Computed values

compound, space group, case, theory, remark, result, measured
RuCo5, Amm2, (100)-plane biaxial strain: +1.5%, DFT (PBE), -, N(E) within ~0.2 eV of EF 1.105 states/eV per atom; spin polarization near the Fermi level -16.18 %; maximum site-projected spin moment 1.688 μB, -
bcc palladium, -, -, DFT (PBE), -, N(E) within ~0.2 eV of EF 1.342 states/eV per atom; average band velocity magnitude at EF 4.562 10⁵ m/s; total energy relative to the hexagonal close-packed (A3) phase 12.14 meV per atom, -
Gd2SeP, R-3m, (0001)-plane biaxial strain: +1%, DFT (r2SCAN), doubtful, N(E) within ~0.2 eV of EF 0.366 states/eV per atom, -
CuCl2, P-3m1, -, PBE+D3(BJ), -, N(E) within ~0.2 eV of EF 1.172 states/eV per atom; average band velocity magnitude at EF 1.306 10⁵ m/s; spin polarization near the Fermi level -98.28 %; maximum site-projected spin moment 0.512 μB; relative energy vs. the P4/mmm polymorph -188.9 meV per atom, "CuCl2 (C2/m): ordered moment = 0.5 μB (for Cu, at 2 K, by neutron diffraction, on a powder)"
1T-platinum diselenide, P-3m1, P = 2 GPa, PBE+D3(BJ), -, N(E) within ~0.2 eV of EF 0.247 states/eV per atom, -
ordered Hf0.25Ti0.75Si0.75Ge0.25, Pm, (010)-plane biaxial strain: +1.2%, DFT (PBE), -, N(E) within ~0.2 eV of EF 0.328 states/eV per atom; ΔE vs. the undeformed cell 3.401 meV per atom; ⟨σ∥⟩ (tension positive) 2.889 GPa, -
TiSnTe4, P2/m, +2% uniaxial strain along [010], DFT (PBE), -, N(E) within ~0.2 eV of EF 0.533 states/eV per atom, -
Ti4Si3C, Fmmm, -, DFT (r2SCAN), -, N(E) within ~0.2 eV of EF 0.450 states/eV per atom, -
TaWS4, P-6m2, +3% biaxial strain in the (0001) plane, DFT (r2SCAN), -, N(E) within ~0.2 eV of EF 0.435 states/eV per atom, -
Hf2VCN2, P3m1, -, DFT (PBEsol), -, N(E) within ~0.2 eV of EF 0.390 states/eV per atom, -
NbWS4, -, "two-dimensional (2D) nanosheet, +3.6% equibiaxial in-plane strain", AM05, -, N(E) within ~0.2 eV of EF 0.400 states/eV per atom; ΔE vs. the undeformed cell 36.57 meV per atom; mean normal membrane stress (tension positive) 5.071 N/m, -
ordered Hf0.5Ti0.5Ge0.5Si1.5, C2, strained +3% in shear between [001] and [010], DFT (LDA), -, N(E) within ~0.2 eV of EF 0.337 states/eV per atom; ΔE vs. the undeformed cell 3.238 meV per atom; shear stress σs 2.334 GPa, -
SbVAs2F2, P-6m2, "-4.5% biaxial strain in the (0001) plane, other dimensions held", DFT (LDA), -, N(E) within ~0.2 eV of EF 0.426 states/eV per atom, -
Y2RuFeSi2, P-4m2, -, LDA (VWN), -, N(E) within ~0.2 eV of EF 0.841 states/eV per atom, -
niobium (Nb), Im-3m, -, vdW-DF-cx, -, N(E) within ~0.2 eV of EF 1.484 states/eV per atom; average band velocity magnitude at EF 5.720 10⁵ m/s, -
chromium (Cr), Im-3m, -, DFT (PBE), -, N(E) within ~0.2 eV of EF 0.679 states/eV per atom; average band velocity magnitude at EF 5.408 10⁵ m/s, -